Formula, Space group, Case, Functional, Remark, Computed E_gap [eV], experiment
AuC₄Nb₈Sn₃, "Imm2, no. 44", -, optB86b-vdW, -, 0.00, -
HfO₂, "P4₂/nmc, no. 137", "+1.6% uniaxial strain along [110], other dimensions held", AK13, -, 5.26, unstrained HfO2 (P21/c): band gap 5.9 eV
tetragonal SrHfO3, I4/mcm, "+1.5% uniaxial strain along [110], other dimensions held", r2SCAN0, -, 6.70, "unstrained SrHfO3 (cubic perovskite, Pm-3m): band gap 6.1 eV"
ordered Hg₀.₂Zn₀.₈S₀.₆Se₀.₄, "Imm2, no. 44", +2.4% biaxial strain in the (100) plane, hybrid DFT (HSE06), -, 1.76, -
NaAuC2, P4/mmm, +1% biaxial strain in the (001) plane, DD-RSH-CAM, -, 2.98, -
C₁₃H₁₁Br₂N₂Sb, "Cm, no. 8", +0.8% biaxial strain in the (001) plane, hybrid DFT (HSE06), -, 2.99, -
H₆Li₂Pt, "Fm3̄m, no. 225", -1% uniaxial strain along [110], DD-RSH-CAM, -, 4.51, -
Cd2Mn2SSe3, P1, +2.4% uniaxial strain along [001], GW (G0W0@r2SCAN), -, 2.20, -
Hf₂Se₆Sn, "C2/m, no. 12", +5.4% shear strain between [010] and [100], mTASK, -, 0.97, -
C₆F₈O₄, "P1̄, no. 2", -, GLLB-SC, -, 4.95, -
BrClFH₃Sn, "Pnma, no. 62", -, PBEsol+D3(BJ), -, 2.52, -
AgIn, Pm-3m, -, TPSS, -, 0.00, -
N₃V₄, "I4/mmm, no. 139", on the lattice of Nb4N3, PBEsol+DMFT, -, 0.00, -
B4SbAsP2, Pm, +1.5% shear strain between [010] and [001], evGW0@r2SCAN, -, 1.04, -
AlSe, -, "atomically thin sheet, -2% biaxial strain in its plane", DFT (r2SCAN), -, 2.34, -
tetragonal perovskite O₃SnSr, -, -, M06-2X, -, 7.62, "O3SnSr (Pnma): band gap 3.88 eV (powder, optical absorption edge)"
As₂O₇Sn, "P6₃/m, no. 176", -, PBEsol+D3, -, 2.57, -
ordered Mg₀.₅Cd₀.₅Te, "Amm2, no. 38", -, revM11, -, 6.28, -
Ga2Se2S, R3m, -, rev-vdW-DF2, "doubtful: the cells may differ in a second way, such as a distortion that only some of them made, so their differences needn't come from the stated change", 0.83, -
Re₂U, "Fd3̄m, no. 227", -, hybrid DFT (HSE06), -, 0.00, -
Sc₂Se₃, "Fddd, no. 70", +1.5% uniaxial strain along [001], hybrid DFT (HSE06), -, 1.45, unstrained Sc2Se3 (Fddd): band gap 2.13 eV
BaCa₂FGaO₄, "I4/mcm, no. 140", on the lattice of BaSr2GaO4F, DD-PBE0, -, 6.00, -
In₃Ni₅, "Cmmm, no. 65", -0.8% biaxial strain in the (010) plane, hybrid DFT (HSE06), -, 0.00, -
S₂Se₄TiW₂, "P3m1, no. 156", -, PBEsol+DMFT, -, 0.00, -